With PET-OMat-S (machine-learned potential), we obtain for MnFe₂Ni₃ in Pmma, orthorhombic (under uniaxial strain of -0.75% in the [001] direction) an average volume per atom of 11.3 Å³/atom.
Calculations on Hf₄Nb₂CN₅ in P3̄m1, trigonal with DFT-PBEsol yield an average volume per atom of 11.2 Å³/atom.
With DFT (r2SCAN), we obtain for PbHgS2 in R-3m (at 1 GPa) an average volume per atom of 23.4 Å³/atom.
Calculations on Ba3TaRu2O9 in P4/mmm with DFT-PBE (remark: not the ground state) yield an average volume per atom of 13.6 Å³/atom.
With DFT-PBEsol, we obtain for ZnGa₂GeO₆ in I4/m, tetragonal an average volume per atom of 10.9 Å³/atom.
With SevenNet-0 (machine-learned potential), we obtain for In₂GaAlO₆ in Cm, monoclinic ((001) plane strained biaxially by +3%) an average volume per atom of 12.8 Å³/atom.
Calculations on ordered Si₀.₅Ge₀.₅ in P2₁/m, monoclinic ((001) plane strained biaxially by -1.2%) with CHGNet 0.3.0 (machine-learned potential) yield an average volume per atom of 21.8 Å³/atom.
With SevenNet-l3i5 (machine-learned potential), we obtain for Ba₃MgSi₈ in Cmmm, orthorhombic an average volume per atom of 24.5 Å³/atom.
Calculations on AlIn5As6 in Cm with DFT-PBEsol yield an average volume per atom of 27.1 Å³/atom.
Calculations on PdPtGe in Pm (+1.6% biaxial strain in the (010) plane) with PET-OMAD-S (machine-learned potential) yield an average volume per atom of 15.0 Å³/atom.
Calculations on Sn2STe in P4/mmm with DFT-PBE yield an average volume per atom of 29.3 Å³/atom.
Calculations on GaBAl₂N₄ in P3m1, trigonal with SevenNet-0 (machine-learned potential) yield an average volume per atom of 9.8 Å³/atom.
With SevenNet-l3i5 (machine-learned potential), we obtain for Cs₂HgBiF₆ in Fm3̄m, cubic (pressurized to 3 GPa) an average volume per atom of 21.6 Å³/atom.
Calculations on ordered Ge₁.₅Si₁.₅N₄ in P6̄, hexagonal ((0001) plane strained biaxially by +3.6%) with DFT-PBE yield an average volume per atom of 12.3 Å³/atom.
Calculations on LiSc in P4mm, tetragonal with PET-OMat-S (machine-learned potential) yield an average volume per atom of 21.8 Å³/atom.
In experiments on PbPdO2 (Imma), the volume is 15.05 Å³/atom (diffraction). Calculations on PbPdO₂ in Imma, orthorhombic with DFT (LDA) yield an average volume per atom of 14.5 Å³/atom.
With SevenNet-0 (machine-learned potential), we obtain for VWGe₂Si₂ in P4/mmm, tetragonal ((001) plane strained biaxially by +2%) an average volume per atom of 14.5 Å³/atom.
With SevenNet-l3i5 (machine-learned potential), we obtain for YSi₂TaO₈ in I4̄m2, tetragonal (under uniaxial strain of -2% in the [100] direction) an average volume per atom of 11.2 Å³/atom.
With MACE-MPA-0 (machine-learned potential), we obtain for ordered Hg₀.₂₅Zn₀.₇₅S in P3m1, trigonal ((101̄0) plane strained biaxially by -1%) an average volume per atom of 21.5 Å³/atom.
As measured, GeO2 (P42/mnm) has a volume of 9.26 Å³/atom (diffraction). Calculations on GeO₂ in I4̄m2, tetragonal with DFT (LDA) yield an average volume per atom of 16.2 Å³/atom.
Calculations on Cd₂Zn₃S₄Se in R3m, rhombohedral (pressurized to 0.5 GPa) with WC yield an average volume per atom of 21.7 Å³/atom.
With PET-OMat-S (machine-learned potential), we obtain for IrCo₂Al in P4/mmm, tetragonal an average volume per atom of 12.2 Å³/atom.
Calculations on GeSi₂O₆ in C222, orthorhombic ((100) plane strained biaxially by +1%) with DFT-PBEsol yield an average volume per atom of 14.8 Å³/atom.
Calculations on PbBi₂Te₄ in I4̄m2, tetragonal with PBEsol+SOC yield an average volume per atom of 35.4 Å³/atom.